Q: What does PET-OMat-S (machine-learned potential) give for NaAg₂AlF₆ (Fm3̄m) (at 3 GPa)?
A: The average volume per atom is 12.5 A^3/atom.

Q: What does DFT-r2SCAN give for Ni₂BC (Cc)?
A: The average volume per atom is 8.1 A^3/atom.

Q: What does PET-MAD-S 1.6 (machine-learned potential) give for Mg2YSbO6 (R3)?
A: The average volume per atom is 11.7 A^3/atom.

Q: What does PET-OMat-S (machine-learned potential) give for Mn₄FeCoAl₆ (Amm2)?
A: The average volume per atom is 12.4 A^3/atom.

Task: estimate the DFT-r2SCAN result for Mo₂N (I4₁/amd) (+0.8% uniaxial strain along [110]).
Answer: average volume per atom 12.0 A^3/atom
As measured, unstrained Mo2N (I41/amd) has a volume of 11.76 Å³/atom (diffraction).

Q: What does optPBE-vdW give for BiSbO₄ (Cmmm)?
A: The average volume per atom is 14.8 A^3/atom.
Experimentally, BiSbO4 (C2/c) has a volume of 12.86 Å³/atom (293 K, diffraction).

Q: What does SevenNet-l3i5 (machine-learned potential) give for K₂NaSnOF₅ (I4mm)?
A: The average volume per atom is 16.4 A^3/atom.

Q: What does DFT-r2SCAN give for LaPt₅As (P4/mmm)?
A: The average volume per atom is 18.0 A^3/atom.

Task: estimate the DFT-r2SCAN result for ordered Cd₀.₅Zn₀.₅O (P3m1) (-1% uniaxial strain along [1-100]).
Answer: average volume per atom 14.0 A^3/atom

Q: What does optB88-vdW give for WGe₂ (I4/mmm) (+2.4% biaxial strain in the (001) plane)?
A: The average volume per atom is 16.5 A^3/atom.

Q: What does DFT-HSE06 give for Ti2NbSiGe5 (C2) (at 8 GPa)?
A: The average volume per atom is 14.7 A^3/atom.

Task: estimate the SCAN result for NbRu₂Zn (Fm3̄m).
Answer: average volume per atom 14.4 A^3/atom